Simulation summary

r²SCAN run on YScSb2 (space group Pmmn), (001) surface, 8.4 Å film finished: mean nearest-neighbour distance = 2.944 Å, geometric slab thickness excluding atomic radii = 6.615 Å, shortest interatomic distance d_min = 2.942 Å
SCAN+rVV10 run on HfZrPt12Ag2 (space group I4/mmm, #139) finished: density of electronic states g(E) within roughly 0.4 eV on either side of the Fermi level = 0.720 states/eV per atom
optB88-vdW run on C7NH3Se (space group P1, #1) (remark: doubtful: it includes the strain energy of another functional's geometry) finished: ΔEf = 0.08 eV per atom
r²SCAN0 run on Ba3V2O8 (space group R-3m), P substituting for O (5-fold site), 12.5% P finished: calculated highest occupied to lowest unoccupied eigenvalue gap = 2.106 eV, total magnetic moment per cell = 1 μB, largest single-site spin moment (m_max) = 0.442 μB
MACE-MPA-0 (machine-learned potential) run on NaAgAlBS4 (space group C2) (remark: doubtful: the cell and its end members may not have kept one structure) finished: excess enthalpy over a mechanical mixture of I-4 Ag2AlBS4 and I-4 Na2AlBS4 = 14.61 meV per atom
rVV10 run on CrSeI (space group Pmmn), sheet, 1 layer finished: IP = 5.61 eV
OFR2 run on NiTi (space group Pnma, #62) (remark: doubtful: it includes the strain energy of another functional's geometry) finished: ΔEf = -0.42 eV per atom; vs experiment: NiTi (Pm-3m): formation enthalpy -62.19 kJ/mol (solution calorimetry in liquid Al)
r²SCAN run on Ba2CuAsO (space group P2_1/m, #11) finished: directionally averaged hole effective mass (harmonic mean) = 0.419 m0, G_VRH = 28.77 GPa, E_VRH = 73.23 GPa, Poisson's ratio (Voigt–Reuss–Hill average) = 0.273, polycrystalline longitudinal sound velocity = 3.986 km/s, vt (polycrystal) = 2.229 km/s